Computed values

AM05 predicts that NaAgIBr (R3m) has a calculated band gap of 1.9 eV.
optB88-vdW gives ordered InP0.5As0.5 (P-4m2) a volume of 28 Å³/atom.
DFT (PBEsol) gives BaCdC2O6 (R-3m) (on the lattice of BaMgC2O6) (remark: without LO-TO splitting) a highest zone-center phonon of 1492 cm-1.
DFT (PBE) gives Nb2TiVO8 (Pmmm) a spin polarisation near the Fermi level of 54.71 % and a largest spin moment on one atom of 1.380 μB.
r2SCAN meta-GGA predicts that InAg3O2 (Cmme) (at 2 GPa) has a lattice constant a of 6.163 Å, a lattice constant b of 8.225 Å, a lattice constant c of 8.282 Å, a density of 7.442 g/cm³, a mean distance to the nearest neighbour of 2.109 Å and a shortest distance from Ag to its first shell of neighbours of 2.073 Å.
PBEsol+D3 predicts that 1T-tin(IV) selenide (P-3m1) (+1.8% [1-100]/[0001] shear strain) (remark: doubtful: the gap is so narrow that the bands may be inverted) has an electron effective mass of 0.23 m_e. As measured, SnSe2 (P-3m1) has an electron mass of 0.4 m_e (single crystal, effective mass, n-type, uncertainty 0.2).
DFT (PBEsol) gives ZrNi (P4/nmm) (at 7.5 GPa) a volume of 15 Å³/atom. Measurements on ZrNi (Cmcm) at ambient pressure find a volume of 16.65 Å³/atom (diffraction).
DFT (PBEsol) gives AgGaTi2O6 (P4/mmm) a lattice constant a of 3.845 Å, a lattice constant c of 7.511 Å, a density of 5.522 g/cm³ and a mean distance to the nearest neighbour of 2.038 Å.
DFT (PBE) predicts that HoCoCd2Ga3 (P-4m2) (+3% biaxial (001) strain at constant perpendicular cell length) has a density of states within about 0.2 eV of the Fermi level of 0.845 states/eV per atom, a spin polarisation near the Fermi level of -36.67 %, a largest spin moment on one atom of 3.551 μB, an energy relative to the unstrained cell of 15.44 meV/atom and a mean in-plane stress, positive in tension of 3.987 GPa.
DFT (PBEsol) gives bismuth oxyselenide (I4/mmm) (biaxially strained by +1.2% in the (110) plane) an energy relative to the unstrained cell of 2.446 meV/atom and a mean in-plane stress, positive in tension of 1.948 GPa.
RPBE predicts that TiNiCu2Al8 (P422) has a density of states within about 0.4 eV of the Fermi level of 0.439 states/eV per atom.
DFT (PBE) predicts that Ni3Fe (R-3m) (+2% biaxial (0001) strain at constant perpendicular cell length) has a density of states within about 0.2 eV of the Fermi level of 1.224 states/eV per atom, a mean Fermi velocity of 2.671 10⁵ m/s, a spin polarisation near the Fermi level of -70.48 % and a largest spin moment on one atom of 2.555 μB. Experimentally, unstrained Fe0.25Ni0.75 (Pm-3m) has an ordered moment of 3.1 μB (single crystal, for Fe, 300 K, atomically ordered, neutron scattering).
DFT (PBEsol) predicts that AsTaO4 (Cmmm) has a lattice constant a of 6.738 Å, a lattice constant b of 6.906 Å, a lattice constant c of 3.107 Å, a density of 7.347 g/cm³ and a mean distance to the nearest neighbour of 2.003 Å.
SevenNet-l3i5 (machine-learned potential) predicts that a free-standing 2D crystal of GeBiInTe4 (under an in-plane biaxial strain of -0.5%) has an energy relative to the unstrained cell of 0.293 meV/atom and a mean in-plane stress, positive in tension of -0.409 N/m.
DFT (PBEsol) gives Ca4NSbBr2 (I-4m2) (at 3 GPa) a change in volume of -6.410 %.
DFT (PBE) gives IrNi3Si4 (Pm) a formation energy of -0.6 eV/atom.
DFT (PBE) predicts that ordered Sc0.75In0.25N (Pmmm) has a calculated smallest direct gap of 0.728 eV.
DFT-LDA predicts that a free-standing 2D crystal of thallous bromide has an electron affinity of 2.4 eV.
r2SCAN meta-GGA predicts that Zr2NiP (P21/m) has a density of states within about 0.2 eV of the Fermi level of 0.640 states/eV per atom.
HSE06@PBE predicts that ordered Ge0.5Si2.5N4 (R-3m) (biaxially strained by +2.4% in the (0001) plane) has a calculated band gap of 3.2 eV.
DFT (PBEsol) predicts that Cs2KInI6 (Fm-3m) (biaxially strained by +2.4% in the (001) plane) has a volume of 49 Å³/atom.
HSE06 hybrid DFT gives manganese ditelluride (Pa-3) (constrained to the RuTe2 lattice) a largest spin moment on one atom of 3.952 μB. In the lab, unstrained MnTe2 (Pa-3) shows an ordered moment of 4.28 μB (for Mn, at 4 K).
PBE+D3(BJ) gives palladium monotelluride (R-3m) a density of states within about 0.2 eV of the Fermi level of 0.522 states/eV per atom and a mean Fermi velocity of 7.784 10⁵ m/s.
DFT-LDA gives BaSnSO6 (F-43m) (remark: doubtful) a density of states within about 0.2 eV of the Fermi level of 0.331 states/eV per atom.